First-principles data

1. zinc telluride, temperature: 300: HSE06 c-axis lattice thermal conductivity at 300 K from the Boltzmann transport equation with HSE06 17.38 W m⁻¹ K⁻¹ [experiment: thermal conductivity = 18 W/(m K) (300 K)]
2. InAsSe (P1̄, #2): r2SCAN+rVV10 ΔEf -0.42 eV/atom
3. NdRhGe₃ (I4mm, #107): r²SCAN ΔEf -0.73 eV/atom
4. scandium oxyorthosilicate (P1̄, #2): HSE06 calculated direct band gap 5.93 eV
5. beta-strontium orthosilicate (P2₁/c, #14), (001) facet: r²SCAN IP 4.46 eV
6. ZrTe₄ (P4/mcc, #124): r²SCAN thermal-conductivity-weighted median phonon mean free path at 300 K from r2SCAN BTE calculations 51.7 nm, Γ_4ph/Γ_total of heat-carrying phonons at 300 K (r2SCAN, BTE) 3.0 %
7. KLiTe (P4/nmm): AMSET without the carriers' screening of phonons (r2SCAN's bands fitted to HSE06's, with spin-orbit coupling) relative contribution of polar optical phonons to hole scattering in the pure crystal at 600 K 98 %, p-type power factor anisotropy at 600 K (AMSET, best-axis peak over worst-axis value at the same doping) 5.2, (S²σ)_max for hole doping along the highest-PF axis (AMSET, T = 600 K) 3.2 μW/(cm K²), electrical conductivity σ computed with AMSET for 10¹⁹ cm⁻³ hole doping at 600 K 5 S/cm, AMSET-calculated mobility at 600 K for a hole concentration of 10¹⁹ cm⁻³ 3 cm²/Vs
8. BaBiSe₃ (P2₁2₁2₁, #19): r²SCAN calculated band gap 1.02 eV [experiment: band gap = 0.9 eV (orthorhombic BaBiSe3 type, powder, 300 K, diffuse reflectance)]
9. SrI₄ (C2/m, #12): r²SCAN calculated density 3.98 g cm⁻³, cohesive energy of the solid 2.50 eV/atom
10. Ag₂SnTeS₂ (Imm2, #44): r²SCAN shear modulus μ 12 GPa, modulus of elasticity 34 GPa
11. AgZn₂InTe₄ (I4̄2m, #121), (110) facet: r²SCAN surface formation energy 0.29 J/m²
12. lithium iron arsenide (P4/nmm, #129): r²SCAN calculated density 4.84 g cm⁻³, decomposition energy ΔEd (compound minus competing phases) -11 meV atom⁻¹, cohesive energy of the solid 3.53 eV/atom, N(EF) 0.08 per eV per atom
13. Y2MgGe2 (P4/mbm): r2SCAN, harmonic lowest Γ-point optical phonon frequency (r2SCAN, negative if imaginary) 102 cm-1, r2SCAN wavenumber of the highest optical mode at Γ excluding the non-analytical term 247 cm-1, lowest r2SCAN phonon frequency at zone-boundary points q = G/2 (negative if imaginary) 78 cm-1, largest imaginary phonon frequency (r2SCAN, given as negative, 0 if none) 0 cm-1, highest frequency in the r²SCAN phonon dispersion 255 cm-1, mean vibrational frequency from the r²SCAN functional 162 cm-1
14. Zr₈N₅ (R3̄m, #166): r²SCAN shear modulus μ 85 GPa, modulus of elasticity 221 GPa
15. ordered TiGe₀.₅Si₁.₅ (C222₁, #20): r²SCAN TDDFT absorption depth at 30.4 nm 22.8 nm, TDDFT absorption depth at 58.4 nm 60.6 nm, reflectivity at 30.4 nm (TDDFT) 0.31 %, reflectivity at 58.4 nm (TDDFT) 11.9 %
16. CuBTeS (Cc): r²SCAN bulk modulus B 94 GPa